[r2SCAN meta-GGA] yttrium monoaluminate in Imma: E_f = -3.6 eV/atom; vs expt.: YAlO3 (perovskite, Pnma): formation enthalpy = -1813.4 kJ/mol (298 K)
[r2SCAN meta-GGA] Ba4Ir3TaO12 in R-3m: E_f = -2.3 eV/atom
[r2SCAN+U] Co₃Fe₄(PO₄)₆ in P1̄: E_f = -2.2 eV/atom
[r2SCAN meta-GGA] Na₃Y(CO₃)₃ in Ama2: E_f = -2.2 eV/atom
[r2SCAN meta-GGA] filled skutterudite CeOs₄P₁₂: E_f = -0.7 eV/atom
[r2SCAN+rVV10] Bi₈Se₉ in R3̄m: E_f = -0.4 eV/atom; vs expt.: formation enthalpy = -500 kJ/mol (powder, 298 K, EMF of concentration cells)
[r2SCAN+rVV10] spinel Y₂CdSe₄ in Fd3̄m: E_f = -1.8 eV/atom
[r2SCAN+U] Mn2Al4Si5O18 in Cccm: E_f = -3.1 eV/atom
[r2SCAN meta-GGA] α-Zn3P2 in P42/nmc: E_f = -0.3 eV/atom; vs expt.: formation enthalpy = -0.33 eV/atom (298 K)
[r2SCAN meta-GGA] NpO2 in Fm-3m: E_f = -3.7 eV/atom; vs expt.: formation enthalpy = -1070 kJ/mol (298 K)
[r2SCAN+rVV10] Ag₂SnTeSe₂ in Cmc2₁: E_f = -0.2 eV/atom
[r2SCAN+rVV10] BiScTe₃ in R3m: E_f = -0.8 eV/atom
[r2SCAN+U] Cs₂MnV₂O₆Br₂ in Cmm2: E_f = -2.2 eV/atom
[r2SCAN+rVV10] bismuth(III) telluride in R3m: E_f = -0.3 eV/atom; vs expt.: Bi2Te3 (R-3m): formation enthalpy = -77.4 kJ/mol (298 K)
[r2SCAN meta-GGA] PbHo₂S₄ in Pnma: E_f = -1.9 eV/atom
[r2SCAN meta-GGA] Sr2ScCrAsO3 in P4/nmm: E_f = -2.6 eV/atom
[r2SCAN meta-GGA] LiMgAlH6 in P321: E_f = -0.3 eV/atom; vs expt.: formation enthalpy = -0.2147 eV/atom
[r2SCAN meta-GGA] alpha-ThC2 in C2/c: E_f = -0.4 eV/atom; vs expt.: formation enthalpy = -117.2 kJ/mol (monoclinic, 298 K)
[r2SCAN meta-GGA] Eu₂(CN₂)Cl₂ in C2/m: E_f = -1.8 eV/atom
[r2SCAN+U] Cs4KLiFe2F12 in R-3m: E_f = -3.0 eV/atom
[r2SCAN+U] CaNiPd₃O₈ in R3̄m: E_f = -1.2 eV/atom
[r2SCAN+U] Li2VO(SO4)2 in I4cm: E_f = -2.0 eV/atom
[r2SCAN meta-GGA] AgZn₂BO₄ in I4̄2m: E_f = -1.6 eV/atom
[r2SCAN meta-GGA] YCrO₄F in C2/m: E_f = -2.9 eV/atom
[r2SCAN meta-GGA] α-RuP4 in P21/c: E_f = -0.5 eV/atom
[r2SCAN meta-GGA] BaCaSbF₇ in P2₁/c: E_f = -3.5 eV/atom
[r2SCAN meta-GGA] titanium(IV) oxysulfate in C2/c: E_f = -2.2 eV/atom; vs expt.: TiO(SO4) (phase not stated): formation enthalpy = -1637 kJ/mol (298 K)
[r2SCAN meta-GGA] gadolinium disilicate in P2₁/c: E_f = -3.4 eV/atom
[r2SCAN+rVV10] LaSeCl in Pnma: E_f = -2.6 eV/atom
[r2SCAN+rVV10] rhombohedral caesium germanium bromide: E_f = -1.2 eV/atom
[r2SCAN+U] Ba₂Pr₂Co₄O₁₁ in P2/m: E_f = -2.3 eV/atom
[r2SCAN meta-GGA] Pr₂BiO₂ in I4/mmm: E_f = -2.8 eV/atom